Calculated properties

When Cr2K2Rb2O5 (P21/c) is calculated with r2SCAN meta-GGA, the highest spin magnetic moment among all atomic sites is 2.900 Bohr magnetons.
We ran DFT (PBE) on Al2Mg3N4 (C2/c) and found that its shortest Al nearest-neighbour distance is 1.873 Å and its largest Al–ligand distance in the first coordination shell is 1.941 Å.
We ran WC on AgTe2Se (I4/mmm) (-3% strain applied along the [001] axis) (remark: doubtful) and found that its total energy per atom referenced to zero strain is 6.586 meV atom⁻¹.
When Co5RuTaNb (Pmm2) (under an applied pressure of 5 GPa) is calculated with r2SCAN meta-GGA, the lattice parameter along the a axis is 3.622 Å, the lattice parameter b is 3.638 Å, the unit-cell edge length c is 7.272 Å, the ρ_calc is 11.60 g cm⁻³, the mean nearest-neighbour (NN) spacing is 2.538 Å and the shortest Nb nearest-neighbour distance is 2.534 Å.
We ran r²SCAN0 on AuAgS (Cmcm) (remark: doubtful: the k-mesh, or the interpolation on it, may be too coarse) and found that its calculated bandgap is 2.16 eV.
When Al5Mo3 (P4/mmm) is calculated with DFT-LDA, the cell volume per atom is 14.5 A^3/atom.
We ran DFT (PBEsol) on ZnGa2Se4 (Ama2) (+1% biaxial strain in the (001) plane, other dimensions held) and found that its mean nearest-neighbour (NN) spacing is 2.412 Å, its shortest Se nearest-neighbour distance is 2.371 Å and its largest Se–ligand distance in the first coordination shell is 2.494 Å.
We ran PBE+U on InCu7O4 (P2/m) and found that its CBM effective mass is 0.33 mₑ.
We ran DFT-LDA on HfGeO4 (Cmmm) (-1% isotropic strain within the (001) plane) and found that its lowest optical phonon frequency at Γ (imaginary shown as negative) is 111.7 cm⁻¹, its mean electronic dielectric constant ε_∞ is 4.625 and its direction-averaged n(0) is 2.151.
We ran DFT (PBE) on lanarkite (Pb2SO5) (-1% isotropic strain within the (001) plane) and found that its total energy per atom referenced to zero strain is 0.961 meV atom⁻¹ and its half-trace of the in-plane stress tensor (compression negative) is -0.825 GPa.
When BeLiAs (P63/mmc) is calculated with DFT (PBE), the bulk modulus is 49 GPa.
When Ag3LiO2 (Ibam) (+1.5% isotropic strain within the (001) plane) is calculated with PET-OMAD-S (machine-learned potential), the cell volume per atom is 13.9 A^3/atom. Experiment gives unstrained Ag3LiO2 (Ibam) a volume of 14.10 Å³/atom (diffraction).
When NiIr5Ge3Si3 (Imm2) is calculated with SevenNet-l3i5 (machine-learned potential), the cell volume per atom is 15.0 A^3/atom.
When Sn2Cu3Ag3 (Pmm2) is calculated with DFT-LDA, the density of states N(E) averaged over approximately E_F ± 0.2 eV is 0.282 states/eV per atom.
We ran MACE-MPA-0 (machine-learned potential) on Ga2BaO4 (Cc) and found that its G_Hill is 32.91 GPa, its aggregate Young's modulus Y (VRH) is 85.66 GPa, its Voigt-Reuss-Hill Poisson ratio ν_VRH is 0.301, its longitudinal wave speed c_L in a polycrystal is 4.866 km s⁻¹, its transverse acoustic velocity v_T in polycrystalline form is 2.595 km s⁻¹ and its Debye temperature derived from elastic moduli is 338.7 K.
We ran DFT (PBE) on InBNP (P3m1) (in the GaBNP lattice) and found that its c33 is 586.3 GPa, its c44 is 4.60 GPa and its Voigt-Reuss-Hill Poisson ratio ν_VRH is 0.413.
We ran optB86b-vdW on NbLiS3 (R-3c) (under an applied pressure of 16 GPa) and found that its calculated bandgap is 0.00 eV.
We ran DFT-LDA on Al3GaCdZnO8 (R3m) (+1.5% isotropic strain within the (0001) plane) and found that its reciprocal of the direction-averaged inverse hole effective mass is 1.801 mₑ.
We ran DFT (PBEsol) on HfSi5Ge6 (P3m1) and found that its cell volume per atom is 22.4 A^3/atom.
When NiCo3Si8 (Pmmm) (+2% isotropic strain within the (001) plane) is calculated with PET-OMAD-S (machine-learned potential), the cell volume per atom is 12.8 A^3/atom.
When ordered Zr0.75Ti0.25Si (Pm) is calculated with PET-OMAD-S (machine-learned potential), the cell volume per atom is 16.6 A^3/atom.
We ran HSEsol on 3R-GaSe ((0001)-plane biaxial strain: +3%, cell clamped out of plane) and found that its calculated min. direct gap is 0.915 eV. When unstrained GaSe (R3m) is measured, the band gap is 2.0 eV.
We ran r2SCAN meta-GGA on NiAs-type MnSe ((0001)-plane biaxial strain: +3%, cell clamped out of plane) and found that its highest spin magnetic moment among all atomic sites is 4.342 Bohr magnetons.
We ran DFT (PBE) on pyrite-type CdSe2 and found that its ρ_calc is 5.844 g cm⁻³, its mean nearest-neighbour (NN) spacing is 2.549 Å, its lattice parameter along the a axis is 6.748 Å and its average distance from the Cd site to its 6 nearest neighbors is 2.855 Å. In experiments on it, a = 6.615 Å.